Simulation summary

crystal  symmetry  case  experiment  theory  result
LuAlGa2O6  Cm  -  -  r²SCAN  density ρ 6.168 g/cm3; average distance from each atom to its closest neighbor 1.860 angstrom; unit-cell edge length a 11.50 angstrom; length of lattice vector b 3.168 angstrom; unit-cell parameter c 6.857 angstrom; β angle of the conventional unit cell 109.5 deg
L12-ordered Fe3Pt  -  -  a = 3.87 Å (diffraction)  GGA-PBEsol  density ρ 12.11 g/cm3; average distance from each atom to its closest neighbor 2.601 angstrom; unit-cell edge length a 3.678 angstrom; average distance from the Pt site to its 12 nearest neighbors 2.601 angstrom
rubidium hexafluoronickelate(IV)  Fm-3m, no. 225  +2% (001) biaxial strain  -  GGA-PBEsol  density ρ 3.774 g/cm3; average distance from each atom to its closest neighbor 2.058 angstrom; smallest first-neighbour distance of fluorine 1.789 angstrom; largest F–ligand distance in the first coordination shell 1.791 angstrom; out-of-plane strain ε_⊥ for the (001) orientation -1.749 %
FeCrGe  P63/mmc, no. 194  -  -  GGA-PBEsol  density ρ 8.070 g/cm3; average distance from each atom to its closest neighbor 2.427 angstrom; unit-cell edge length a 4.161 angstrom; unit-cell parameter c 4.954 angstrom; average distance from the Cr site to its 11 nearest neighbors 2.580 angstrom
face-centered cubic tin  -  -  Sn (white tin, I41/amd): density = 7.28 g/cm³ (293 K)  r²SCAN  density ρ 7.195 g/cm3; average distance from each atom to its closest neighbor 3.384 angstrom; unit-cell edge length a 4.785 angstrom; shortest Sn nearest-neighbor distance 3.384 angstrom
RbScF4  P4/mbm, no. 127  -  -  GGA-PBE  density ρ 3.201 g/cm3; average distance from each atom to its closest neighbor 2.205 angstrom; unit-cell edge length a 5.615 angstrom; unit-cell parameter c 6.794 angstrom; average distance from the Sc site to its 6 nearest neighbors 2.032 angstrom
ordered CuSn0.5Si0.25Ge0.25O3  R3, no. 146  -  -  GGA-PBE  density ρ 6.242 g/cm3; average distance from each atom to its closest neighbor 1.934 angstrom; unit-cell edge length a 5.133 angstrom; unit-cell parameter c 27.44 angstrom; average distance from the Cu site to its 3 nearest neighbors 2.048 angstrom
SnSrZr2O6  Cmmm  -  -  r²SCAN  density ρ 5.774 g/cm3; average distance from each atom to its closest neighbor 2.197 angstrom; unit-cell edge length a 8.097 angstrom; length of lattice vector b 8.217 angstrom; unit-cell parameter c 4.191 angstrom; average distance from the Sn site to its 12 nearest neighbors 2.934 angstrom
AlIn5N6  Amm2, no. 38  under an applied pressure of 1 GPa  -  rev-vdW-DF2  density ρ 6.192 g/cm3; average distance from each atom to its closest neighbor 2.020 angstrom; average distance from the In site to its 3 nearest neighbors 2.080 angstrom
SiO2  P6222  -  density = 2.53 g/cm³ (β-quartz, high-temperature form), a = 5.038, c = 5.46 Å (high-quartz)  GGA-PBEsol  density ρ 2.400 g/cm3; average distance from each atom to its closest neighbor 1.617 angstrom; unit-cell edge length a 5.086 angstrom; unit-cell parameter c 5.567 angstrom; shortest Si nearest-neighbor distance 1.617 angstrom
SnGe2O6  C222  -  -  GGA-PBE  density ρ 3.537 g/cm3; unit-cell edge length a 5.532 angstrom; length of lattice vector b 9.891 angstrom; unit-cell parameter c 6.178 angstrom
ordered Sn0.75Ge0.25Se  Cm, no. 8  -  -  rev-vdW-DF2  density ρ 5.698 g/cm3; average distance from each atom to its closest neighbor 2.754 angstrom; unit-cell edge length a 7.392 angstrom; length of lattice vector b 7.348 angstrom; unit-cell parameter c 8.111 angstrom; β angle of the conventional unit cell 99.87 deg